anatase titanium dioxide, $\mathrm{Zn_{Ti}}$, substituted fraction x = 1/10; r2SCAN meta-GGA; substitution energy E$_{sub}$: 9.81 eV
B-type lutetium oxide, neutral $\mathrm{Li_{i}}$, 30-atom supercell, Lu-rich conditions; MACE-MPA-0+D3(BJ) (machine-learned potential); energy of formation: 0.24 eV
PdRuF$_6$ (palladium ruthenium fluoride) (R$\bar{3}$, No. 148), $\mathrm{Os_{Ru}}$, substituted fraction x = 1/4; HSE06 hybrid DFT (remark: doubtful: the cells may be in different spin or electronic states, so their differences needn't come from the stated change); total spin magnetic moment of the cell: 10 Bohr magnetons
ScCuSe2 (C2/m), (110) surface, 11.1 Å film; DFT-LDA (remark: doubtful: it includes the strain energy of another functional's geometry); surface formation energy: 0.77 J/m2
Cd5S2Te3 (Imm2); HSE06 hybrid DFT; calculated max. energy gap near E$_F$: 1.161 eV; calculated highest occupied to lowest unoccupied eigenvalue gap: 1.161 eV
MgCd$_2$Hg$_2$O$_5$ (magnesium cadmium mercury oxide) (C2/m, No. 12); DFT (PBEsol); formation energy: -1.05 eV atom⁻¹
pyrite-type GeN$_2$, $\mathrm{Sn_{Ge}}$, substituted fraction x = 1/8; r2SCAN meta-GGA; substitution energy E$_{sub}$: 1.13 eV
Hf-Bi compound Hf$_5$Bi$_4$ (I4/m, No. 87), neutral $\mathrm{Vac_{Hf}}$ (13-fold site), calculated in a cell of 27 atoms; rMS-RPBEl; DOS near E$_F$ (about ±0.4 eV): 0.868 states/eV per atom
potassium hexafluoroiridate(V) (R$\bar{3}$m, No. 166), (11$\bar{2}$0) surface, 7.6 Å thick film; r²SCAN+rVV10; total magnetic moment per atom: 0.25 μ_B/atom
LaIrIn2 (Cmcm), (001) surface, 12.2 Å film; r2SCAN meta-GGA; DOS near E$_F$ (about ±0.2 eV): 0.593 states/eV per atom
GaTa$_4$GeC$_2$ (P$\bar{6}$m2, No. 187), $\mathrm{Zr_{Ta}}$ (site 2 of 2), substituted fraction x = 1/16; DFT-LDA; DOS near E$_F$ (about ±0.4 eV): 0.414 states/eV per atom
magnesium aluminate (Cmcm, No. 63), $\mathrm{Ni_{Al}}$, substituted fraction x = 1/20; HSE06 hybrid DFT; lattice parameter along the a axis: 2.778 Å; unit-cell edge length b: 9.171 Å; unit-cell edge length c: 9.344 Å; average bond length at the dopant site (6 nearest neighbors): 1.951 Å; atomic volume change ΔΩ/Ω$_0$: 0.180 %
alpha-nickel molybdate (C2/m, No. 12), $\mathrm{H_{O}}$ (site 5 of 5), substituted fraction x = 1/16; HSE06 hybrid DFT; substitution energy E$_{sub}$: 3.41 eV
Zr-In compound Zr$_5$In$_3$ (Fmmm, No. 69), (110) surface, 12.7 Å thick film; HSE12; calculated bandgap energy: 0.00 eV
Cu6Zn5Ge (P2/m); DFT (PBEsol); lowest zone-center optical phonon frequency (negative if imaginary): 82.19 cm-1
FrSnTe$_3$ (francium tin telluride) (P$\bar{1}$, No. 2); PET-MAD-S 1.6 (machine-learned potential) (remark: without LO-TO splitting); ω$_{max}$(Γ): 197 cm-1
SrMgPdSi$_2$ (strontium magnesium palladium silicide) (I$\bar{4}$m2, No. 119); r2SCAN meta-GGA; lattice parameter along the a axis: 4.270 Å; unit-cell edge length c: 10.85 Å; density ρ: 4.609 g/cc; average nearest-neighbor distance ⟨d$_{NN}$⟩: 2.650 Å; shortest interatomic distance d$_{min}$: 2.381 Å
double perovskite Cs2NaFeCl6 (Fm-3m), neutral Cl vacancy, 30-atom cell, from the pure elements; PET-OMat-S (machine-learned potential); energy of formation: 1.23 eV
La2RuN3 (Immm), S substituting for N (next to 2 Ru), 1 in 15; r2SCAN meta-GGA; lattice parameter along the a axis: 3.725 Å; unit-cell edge length b: 3.909 Å; unit-cell edge length c: 13.21 Å; average bond length at the dopant site (2 nearest neighbors): 2.284 Å; atomic volume change ΔΩ/Ω$_0$: 4.026 %
Ca2PtAu (Amm2), Pd substituting for Pt, 1 in 6; r2SCAN meta-GGA; DOS near E$_F$ (about ±0.4 eV): 0.365 states/eV per atom
Mg-Ir-Rh-Ga compound Mg$_3$Ir$_2$RhGa$_3$ (P$\bar{6}$2m, No. 189); PET-OMAD-S (machine-learned potential); lowest zone-center optical phonon frequency (negative if imaginary): 82.27 cm-1
CrGaSe$_3$ (chromium gallium selenide) (Cmc2$_1$, No. 36), two-dimensional (2D) nanosheet, 1 ML; r²SCAN+rVV10; maximum atom-resolved spin moment: 3.047 Bohr magnetons
Ba2SiS4 (Ama2), Sb substituting for Si, 1 in 4; r2SCAN meta-GGA; total spin magnetic moment of the cell: 1 Bohr magnetons; maximum atom-resolved spin moment: 0.249 Bohr magnetons
γ-Sr$_2$GeSe$_4$; DFT (PBEsol); calculated max. energy gap near E$_F$: 1.660 eV; calculated highest occupied to lowest unoccupied eigenvalue gap: 1.660 eV [experiment: band gap = 2.0 eV (optical)]
BaAgF$_6$ (barium silver fluoride) (R$\bar{3}$m, No. 166), (11$\bar{2}$0) surface, 3.8 Å thick film; BLYP; surface formation energy: 0.23 J/m2
Ti-Pd compound TiPd$_2$ (I4/mmm, No. 139), $\mathrm{In_{Ti}}$, substituted fraction x = 1/9; r²SCAN+D3(BJ)-ATM; substitution energy E$_{sub}$: 0.54 eV
Y$_3$AsP$_2$O$_{12}$ (C222, No. 21); DFT-LDA (remark: doubtful: it includes the strain energy of another functional's geometry); ΔE$_{mix}$ vs. P6222 YPO$_4$ and P6222 YAsO$_4$: 1.544 meV/atom
Cu3Au-type InNi$_3$; r²SCAN-L; DOS near E$_F$ (about ±0.4 eV): 0.887 states/eV per atom; spin polarisation in the vicinity of the Fermi level: -39.06 %; maximum atom-resolved spin moment: 0.291 Bohr magnetons
ZrSnS4 (C2/m); HISS (remark: doubtful: differences from other cells or methods may come from unequal k-meshes, smearings or other settings); hole eff. mass (directional harmonic avg.): 0.742 m_e
SrN$_6$ (strontium nitride) (Fddd, No. 70), (010) surface, 11.5 Å thick film; DFT (PBEsol); ionization potential: 5.66 eV
Cs2Sb (Pnma); DFT (PBEsol); formation energy: -0.45 eV atom⁻¹
La5Se4S (I4/mmm); PET-OMAD-S (machine-learned potential) (remark: without LO-TO splitting); ω$_{max}$(Γ): 245 cm-1